* Rb2TlKH4 (space group Cmmm): rev-vdW-DF2 atomic volume 22.8 Å³/atom
* ordered Sn0.5Ge0.5Se2 (space group C2, #5), -2% [100] uniaxial strain: DFT-r2SCAN strain energy 0.492 meV/atom, σ (uniaxial, tension positive) -0.245 GPa
* ordered Cd0.4Hg0.4Zn0.2S (space group I-4m2, #119): Stillinger-Weber (force field) atomic volume 23.8 Å³/atom
* YLa2O3 (space group P-3m1, #164), -1.2% (0001) biaxial strain: MACE-MPA-0 (machine-learned potential) lowest zone-center optical phonon frequency (negative if imaginary) 97.24 cm^-1
* B7N4As3 (space group I-4m2, #119): GFN1-xTB (tight binding) lowest zone-center optical phonon frequency (negative if imaginary) 120.7 cm^-1
* In2TaF8 (space group C2/m, #12): DFT (LDA) (remark: doubtful: it includes the strain energy of another functional's geometry) formation energy -2.79 eV per atom
* W3MoS3Se5 (space group P3m1), -1% biaxial strain in the (0001) plane: HISS calculated bandgap 1.23 eV
* ordered Mg0.5Zn0.5S0.75Se0.25 (space group Pm, #6), +1.6% [010] uniaxial strain: PET-MAD-S 1.6 (machine-learned potential) strain energy 1.218 meV/atom, σ (uniaxial, tension positive) 1.109 GPa
* Hf3NbBi2P2 (space group P3m1), on the lattice of Hf3ZrBi2P2: DFT-r2SCAN lowest zone-center optical phonon frequency (negative if imaginary) 66.27 cm^-1
* L10 MnPd (space group P4/mmm), +2% uniaxial strain along [001]: DFT-r2SCAN atomic volume 14.9 Å³/atom [experiment: unstrained MnPd (P4/mmm): volume = 14.84 Å³/atom (diffraction)]
* Cu8Ag (space group I4/mmm, #139), +0.8% (001) biaxial strain: BEEF-vdW strain energy 0.297 meV/atom, direction-averaged in-plane stress σ_ip (positive for tension) 0.736 GPa
* lithium platinate (Li2PtO3) (space group C2/m, #12): TASK calculated bandgap 2.65 eV [experiment: band gap = 2.3 eV (UV-visible reflectance)]
* LiCsTeBr4Cl2 (space group C2, #5): TASK CBM effective mass 2.98 m_e
* Ag3C3N3Te2S (space group Cm, #8): PET-MAD-S 1.6 (machine-learned potential) v_t (polycrystal) 1.195 km/s, elastic-constant Debye temperature T_D 134.0 K
* Mo2TiTa3 (space group P4/mmm, #123): HISS+SOC atomic volume 16.9 Å³/atom
* Sn3HfO8 (space group P2, #3): HLE16 calculated bandgap 2.76 eV
* RbAg2CuS2 (space group I4/mmm): DFT-r2SCAN lowest zone-center optical phonon frequency (negative if imaginary) -43.57 cm^-1
* BaMgAu2Al2 (space group P-3m1): AM05 (remark: without LO-TO splitting) highest Γ-point phonon frequency 306 cm^-1
* Rh3V (space group Pm-3m, #221), -1.2% [001] uniaxial strain: HISS (remark: without LO-TO splitting) highest Γ-point phonon frequency 266 cm^-1
* CoSi (space group Pnma), +1% uniaxial strain along [010]: SevenNet-0 (machine-learned potential) strain energy 0.335 meV/atom, σ (uniaxial, tension positive) 0.889 GPa
* In2Ru4Lu5Y (space group I4/mmm, #139): PET-MAD-S 1.6 (machine-learned potential) atomic volume 20.4 Å³/atom
* AlRuTa (space group I4mm, #107), in the MoRuAl lattice: DFT-r2SCAN mean nearest-neighbour (NN) spacing 2.570 Å, average distance from the Ta site to its 14 nearest neighbors 2.840 Å
* SnPbMgS3 (space group P3m1, #156): HSEsol calculated bandgap 0.47 eV
* Sr4SSe3 (space group P4/mmm): DSH calculated bandgap 3.92 eV
* La2Si2O7 (space group C2/m), on the lattice of La2Ti2O7: DFT-PBEsol calculated minimum vertical band gap 4.296 eV
* Mo3Ta2C2N3 (space group P-6m2, #187): DFT-PBEsol (remark: without LO-TO splitting) highest Γ-point phonon frequency 728 cm^-1
* scandium monotelluride (ScTe) (space group P4/nmm, #129): DFT (LDA) atomic volume 23.4 Å³/atom [experiment: ScTe (P63/mmc): volume = 24.71 Å³/atom (293 K, diffraction)]
* Ti2ZrVGe2 (space group P-4m2), -1.5% biaxial strain in the (001) plane: r²SCAN+rVV10 electronic density of states near the Fermi level (within about 0.2 eV) 0.820 states/eV per atom
* ordered Au2Te0.5Se2.5 (space group I4/m, #87): optB88-vdW (remark: doubtful: it includes the strain energy of another functional's geometry) formation energy 0.09 eV per atom
* Sn8PbSi (space group I-4), on the lattice of Sn8GeSi: WC electronic density of states near the Fermi level (within about 0.2 eV) 0.046 states/eV per atom
* ZrMg6S8 (space group Fm-3m, #225): GW (G₀W₀@HSE06) calculated minimum vertical band gap 3.738 eV
* rock-salt NaBr (space group Fm-3m), -2% uniaxial strain along [110]: rSCAN CBM effective mass 0.32 m_e